First-principles data

Ti2GeO6 in C2/m; DFT-HSE06; theoretical band gap: 3.87 eV
CsLaW2O8 in R-3; DFT-r2SCAN; heat of formation: -2.70 eV/atom
ScAlBr6 in R3; r²SCAN+rVV10; highest Γ-point phonon frequency without LO–TO splitting: 333 cm-1; wavenumber of the most intense Raman band in the 120–400 cm⁻¹ region: 174 cm-1; differential Raman cross-section per unit volume of the most intense peak between 120 and 400 cm⁻¹: 286.4 10⁻⁹ per cm and steradian; total Raman dS/dΩ (non-LO modes, 120–400 cm⁻¹): 483.8 10⁻⁹ per cm and steradian; integrated intensity of the strongest Raman peak between 120 and 400 cm⁻¹ relative to the whole spectrum: 45 %
Zr4PSCl4 in P-3m1; vdW-DF3-opt2; D_calc: 4.48 g/cm^3; formation energy ΔEcp relative to the most competing phases: 83 meV per atom; DOS(EF): 0.26 per eV per atom
K2PdBr6 in I4/m; r²SCAN+rVV10; min. optical phonon freq.: 36 cm-1; frequency of the highest optical mode at the Γ point (LO–TO splitting included): 261 cm-1; total hyperbolic bandwidth: 30 cm-1; lowest IR-active phonon frequency: 78 cm-1
KCu2VSe4 in Ama2; r²SCAN, averaged at 300 K; ⟨mh*⟩: 1.161 mₑ
Li2MgGa2 in R-3m; DFT-r2SCAN; heat of formation: -0.22 eV/atom
KLaF4 in P4/mmm; DFT-r2SCAN; D_calc: 4.11 g/cm^3; formation energy ΔEcp relative to the most competing phases: 19 meV per atom; cohesive energy: 5.39 eV/atom
Bi2InPSe3 in R3m; rev-vdW-DF2; heat of formation: -0.26 eV/atom
YbAlSi in I41md; DFT-r2SCAN; r2SCAN square-wire resistivity ρ (w = 8 nm, T = 300 K): 41.9 micro-ohm cm
Ba4As2O in I4mm, element: Ba; PET-OMAD, harmonic (on a structure that the potential relaxed and DFT didn't); MLIP-predicted lowest ω_opt(Γ) (< 0 if imaginary): 30 cm-1; highest zone-centre mode wavenumber from an ML force field neglecting LO/TO splitting: 254 cm-1; lowest phonon frequency at cell-doubling wavevectors from a machine-learning potential (negative if imaginary): -23 cm-1; largest imaginary phonon frequency from a machine-learning potential (given as negative, 0 if none): -23 cm-1; highest phonon frequency from a machine-learned interatomic potential: 388 cm-1
LaPdH3 in Pm-3m; DFT-r2SCAN; intrinsic resistivity at 300 K: 58.3 micro-ohm cm
ZnIn2Ga2O7 in P6_3/mmc; r²SCAN+rVV10; theoretical band gap: 0.00 eV [experimental value: ZnIn2Ga2O7 (amorphous): band gap = 3.3 eV (film, nominal composition from sputtering target)]
KY2S3 in P-3m1; r²SCAN+rVV10; optical transmission window width above the lowest-energy plasmon: 0.04 eV; width of the photon-energy range with indefinite permittivity: 1.03 eV; CIELAB chroma C*ab: 28; CIELAB lightness: 53; a*: 5; b*: 27
Na2Pb2O3 in I2_13; DFT-r2SCAN; D_calc: 6.97 g/cm^3; formation energy ΔEcp relative to the most competing phases: 32 meV per atom; cohesive energy: 3.69 eV/atom
Cs2SrI4 in I4/mmm; r²SCAN+rVV10; total magnetic moment per atom: 0.00 μB/atom
Sr2GaNbO6 in I4/m; r²SCANh; theoretical band gap: 4.80 eV [experimental value: band gap = 3.8 eV (powder, diffuse reflectance)]
A15 Ti3Au; PBEsol with the coupling to phonons; electronic specific heat coefficient γ: 11.80 mJ/(mol K²)
Ca2CuPS in P6_3/mmc, temperature: 300; Boltzmann equation in r²SCAN; directionally averaged lattice thermal conductivity κL at 300 K from the r2SCAN phonon BTE: 7.50 W m-1 K-1; fraction of the phonon thermal conductivity carried by interband tunneling at 300 K (r2SCAN BTE): 2 %
CsK2OI in P6_3/mmc; r²SCAN+rVV10; total magnetic moment per atom: 0.00 μB/atom
CaTeF6 in P1, gap: HSE06, wavelength: 589, thickness: 500; an independent-particle absorption spectrum (r²SCAN+rVV10, shifted to HSE06's gap); theoretical absorption onset relative to the band gap: 0.28 eV; optical constant n at 589 nm: 1.61; optical anisotropy Δn (589 nm): 0.095
K3RhH4F10 in P-1; r²SCAN+rVV10; D_calc: 2.81 g/cm^3; formation energy ΔEcp relative to the most competing phases: 31 meV per atom; cohesive energy: 3.72 eV/atom
TlTcO4 in P2_1/c; r²SCAN+rVV10; V/N: 16.8 Å3/atom
NaCuAs in P6_3/mmc; DFT-PBE; heat of formation: -0.21 eV/atom
Ta2NbN3S3 in P-1; DFT-r2SCAN; electron band mass: 0.56 mₑ
CaAl2SiP in P3m1; DFT-r2SCAN; total magnetic moment per atom: 0.00 μB/atom
NaBiTe2 in R-3m, temperature: 600, carriers: holes, doping: 19; derived from strained cells' stresses (r²SCAN+rVV10); longitudinal sound velocity: 3.1 km/s
sulvanite-type Cu3TaSe4, temperature: 300, bands: hse06, doping: 19; Boltzmann transport with scattering in proportion to the density of states (r²SCAN's bands fitted to HSE06's, with spin-orbit coupling); n-type Seebeck coefficient S (10¹⁹ cm⁻³, 300 K, DOS-proportional scattering): -385 uV/K; p-type Seebeck coefficient S (10¹⁹ cm⁻³, 300 K, DOS-proportional scattering): 266 uV/K
Hg3BO3 in R-3; DFT-PBEsol; D_calc: 9.14 g/cm^3
CsYCdSe3 in Cmcm; DFT-r2SCAN; total magnetic moment per atom: 0.00 μB/atom
KIr(SO4)2 in C2/m; DFT-r2SCAN; theoretical band gap: 2.25 eV
Li4Ba3Sb4 in Immm; r²SCAN+rVV10; total magnetic moment per atom: 0.00 μB/atom